Computed values

Formula & Symmetry & System & Functional & Remark & Result & lab value \\
\hline
hexagonal GaN & - & (0001)-plane biaxial strain: +2% & r2SCAN meta-GGA & - & lowest optical-branch frequency at the BZ center (negative for an imaginary mode) 144.5 cm⁻¹; one-third of the trace of the high-frequency dielectric tensor 5.562; n_avg (long-wavelength limit, mean over directions) 2.358 & unstrained GaN (P63mc): electronic permittivity = 5.5; unstrained GaN (wurtzite, P63mc): refractive index = 2.33 (visible range) \\
GeSi5N8 & Pm & -1% biaxial strain in the (010) plane & DFT (PBEsol) & - & hole conductivity effective mass (directional harmonic mean) 1.030 mₑ; strain energy 3.667 meV/atom; average in-plane stress (tensile positive) -5.340 GPa & - \\
GeSb2S2Te2 & Cm & at 0.5 GPa & HSE06 hybrid DFT & doubtful: the gap is so narrow that the bands may be crossed or inverted & calculated smallest direct gap 0.201 eV & - \\
tetragonal Ce2CuS4 & I4/mmm & - & DFT (PBEsol) & - & volume 20 A^3/atom & - \\
cubic Pt & Fm-3m & at 6 GPa & r2SCAN meta-GGA & - & density of states within about 0.2 eV of the Fermi energy 1.697 states/eV per atom; mean magnitude of the group velocity on the Fermi surface 4.490 10⁵ m/s; temperature of fusion (T_fus) 1825 K & Pt (cubic, Fm-3m) at ambient pressure: melting point = 2045 K \\
hcp Ta & P63/mmc & - & RPBE & - & volume 19 A^3/atom & Ta (P-421m): volume = 18.44 Å³/atom (295 K, diffraction) \\
orthorhombic MgTiH3 & Cmcm & - & AM05 & - & density of states within about 0.2 eV of the Fermi energy 0.329 states/eV per atom & - \\
orthorhombic ordered AlP0.5As0.25Sb0.25 & Pmm2 & at 2 GPa & DFT (PBEsol) & - & lowest optical-branch frequency at the BZ center (negative for an imaginary mode) 64.45 cm⁻¹ & - \\
rhombohedral ordered Sc0.5Al0.5BN2 & R3m & - & PET-OMAD-S (machine-learned potential) & - & lowest optical-branch frequency at the BZ center (negative for an imaginary mode) 96.09 cm⁻¹ & - \\
rhombohedral TiV2RuO6 & R3 & - & PW91 & - & density of states within about 0.2 eV of the Fermi energy 0.409 states/eV per atom; spin polarization near EF 94.63 %; highest spin moment of any atom 1.719 Bohr magnetons & - \\
tetragonal Pb2SnZrO6 & P4/mmm & - & rVV10 & doubtful: it includes the strain energy of another functional's geometry & formation energy per atom -2.1 eV atom⁻¹ & - \\
TiSiC2 & R3m & +2% uniaxial strain along [0001], other dimensions held & DFT (PBE) & without LO-TO splitting & top zone-centre optical mode 710 cm⁻¹ & - \\
orthorhombic Sr3Mg2Gd2Sb6 & Pbam & - & PBE+U & - & highest spin moment of any atom 6.920 Bohr magnetons & - \\
trigonal ordered Ge0.5Si0.5C & P3m1 & - & PW91 & doubtful: it includes the strain energy of another functional's geometry & formation energy per atom 0.1 eV atom⁻¹ & - \\
hexagonal KGe3VO9 & P-6c2 & - & PBE+U & - & magnetic moment per atom 0.0 μB per atom & - \\
monoclinic ordered WTaGe0.5Si3.5 & Pm & - & DFT (PBEsol) & - & density of states within about 0.4 eV of the Fermi energy 0.245 states/eV per atom & - \\
tetragonal RbMg2AsSe & I-4m2 & - & r2SCAN meta-GGA & - & volume 32 A^3/atom & - \\
zinc-blende InP & F-43m & +2% biaxial strain in the (001) plane & GFN1-xTB (tight binding) & - & lowest optical-branch frequency at the BZ center (negative for an imaginary mode) 322.1 cm⁻¹ & - \\
rhombohedral LiAsO2 & R-3m & - & DFT (PBE) & without LO-TO splitting & top zone-centre optical mode 457 cm⁻¹ & - \\
AlSbNP & P3m1 & - & r2SCAN meta-GGA & - & density of states within about 0.2 eV of the Fermi energy 0.144 states/eV per atom & - \\
hexagonal CuO & P63mc & - & r2SCAN meta-GGA & - & density of states within about 0.2 eV of the Fermi energy 1.108 states/eV per atom; mean magnitude of the group velocity on the Fermi surface 2.334 10⁵ m/s; G_VRH 20.66 GPa; Hill-averaged Young's modulus 59.30 GPa; elastic stiffness c11 163.4 GPa; elastic stiffness c12 131.3 GPa & CuO (C2/c): shear modulus = 47 GPa (polycrystal, measured elastic data extrapolated to full density), Young's modulus = 125 GPa (polycrystal, measured elastic data extrapolated to full density) \\
hexagonal LiAlC & P63/mmc & - & DFT (PBE) & - & electron effective mass m* 0.29 mₑ & - \\
α-alane (AlH3) & - & (10-10) biaxial strain, ε∥ = -2.25%, ε⊥ = 0 & HSE06@PBE & - & calculated E_gap 3.9 eV & unstrained AlH3 (R-3c): optical gap = 3.72 eV (powder, UV-vis diffuse reflectance absorption edge) \\
monoclinic Pd3Cd3As2 & Pm & same cell size and shape as Pd3Cd3Sb2 & DFT (PBEsol) & - & N(EF) 0.462 states/eV per atom & - \\
GeSiO4 & C2 & - & DFT (PBE) & - & volume 16 A^3/atom & - \\
rock-salt InN & Fm-3m & on the lattice of HfN & DFT (PBE) & - & calculated E_gap 0.8 eV & unstrained InN (wurtzite, P63mc): band gap = 0.69 eV (298 K) \\
2H-SiC & - & - & r2SCAN meta-GGA & - & calculated E_gap 2.7 eV & band gap = 3.2 eV (2H) \\
tetragonal Ba3Zr2SnO9 & P4/mmm & at 4 GPa & DFT (PBE) & - & volume 15 A^3/atom & - \\
trigonal Cs2CuScCl6 & P-3m1 & (11-20)-plane biaxial strain: -1.5% & DFT (PBEsol) & - & lattice parameter a 7.157 Å; unit-cell edge length c 5.857 Å; D_calc 3.704 g/cc; average nearest-neighbor distance 2.694 Å; minimum first-shell distance around Sc 2.469 Å; maximum first-shell bond length around scandium 2.476 Å & - \\
trigonal In2AlP2As & P3m1 & - & PBE+D4 & - & hole conductivity effective mass (directional harmonic mean) 0.167 mₑ; G_VRH 33.96 GPa; Hill-averaged Young's modulus 87.26 GPa; elastic stiffness c11 120.1 GPa; elastic stiffness c12 45.15 GPa & - \\
tetragonal KAg2PS4 & I-42m & (100)-plane biaxial strain: +1% & DFT (PBEsol) & - & unit-cell edge length c 8.361 Å; D_calc 3.893 g/cc; average nearest-neighbor distance 2.310 Å; minimum first-shell distance around Ag 2.530 Å; maximum first-shell bond length around silver 2.567 Å; out-of-plane strain normal to (100) -1.115 % & unstrained KAg2PS4 (I-42m): a = 6.598, c = 8.155 Å (single crystal, 293 K, single-crystal X-ray diffraction) \\
orthorhombic Pt3Cd3ZnSn & Pmm2 & - & DFT-LDA & - & volume 17 A^3/atom & - \\